Computed values

KSrFe₄P₄ (space group #65) by r²SCAN => V/N 18.3 Å^3/atom
CAN-AlPO₄ (293 K, 3.4 bar), N₂ containing 10% CF₄, depressurized to 0.02 bar by VASP (PBE-D3) => working capacity Δq 0.246 mmol/g
LaPdBi (space group #194), (101̄2) facet by r²SCAN+rVV10 => electron work function 3.48 eV
Ga in Si(001) at +4% strain under Br at Δμ = −0.72 eV by r²SCAN => surface free energy 1.01 J m-2, Δμ at which the surface clears -1.12 eV, distance to the nearest phase transition 0.35 eV, segregation energy E_seg -0.757 eV
Ba₂La₇In₃N₃ (space group #65) by PBE => E_f -0.77 eV/atom
germanium containing 10^19.7 gallium atoms per cm³ as grown in a 10^−2.5 bar hydrogen ambient at 900 °C by VASP (PBEsol) (remark: in holes, at the solubility limit) => base-10 logarithm of the doping limit per cm³ 20.96
SrAl₃ (space group #63) by a learned potential, on a structure that the potential relaxed and DFT didn't => MLIP-relaxed volume (no DFT relaxation) 23.62 Å^3/atom, formation energy from a machine-learning potential on its own relaxed structure without DFT relaxation -0.268 eV/atom, MLIP energy above competing phases (MLIP-relaxed structure, no DFT relaxation) 11 meV per atom
ZnTe containing 10^18 Li atoms/cm³, grown at 925 °C and anion richness 1 (0 = anion-poor, 1 = anion-rich) by HSE (33% exact exchange) defect energies in mass action (remark: in holes, at the solubility limit) => base-10 logarithm of the doping limit per cm³ 19.62
PdInCl₇ (space group #12) by r²SCAN+rVV10 => total magnetic moment per atom 0.00 Bohr magnetons per atom
NaNi₂Si₂ (space group #139), (001) facet, spin-paired calculation by r²SCAN => surface energy per unit area 0.91 J m-2
SnTaS2 (space group P63/mmc) by r²SCAN+rVV10 => V/N 20.8 Å^3/atom; vs lab value: volume 20.49 Å³/atom (diffraction)
HoRhZn (space group #62), (210) facet by RPBE => E_ads(dissociated CH₄, adjacent fragments, RPBE) 0.41 eV
Pa₂Ni₈P (space group #38) by r²SCAN => E_f -0.53 eV/atom
cubic GaN, doped with 10^16.2 cm⁻³ Mg and 10^16.4 cm⁻³ O, grown at 1200 °C with anion share 1 and 10^0 bar of hydrogen, annealed at 975 °C by our DFT code (r²SCAN) (remark: hydrogen from H2 or its compound with the anion, whichever gives it the lower chemical potential) => E_F at 300 K 1.78 eV, acceptor level E_A 0.127 eV
inverse perovskite Ba₃PbO (space group #221) by r²SCAN+rVV10 => V/N 32.4 Å^3/atom; vs lab value: volume 32.54 Å³/atom (diffraction)
Zr₂Cu₅As₅ (space group #139) by the learned potential PET-MAD, at its own relaxed structure and not DFT's => volume V after geometry optimisation with a machine-learned force field 15.54 Å^3/atom, E_f (MLIP energies, MLIP-relaxed geometries) -0.446 eV/atom, energy relative to competing phases from a machine-learning potential at its own optimized geometries 45 meV per atom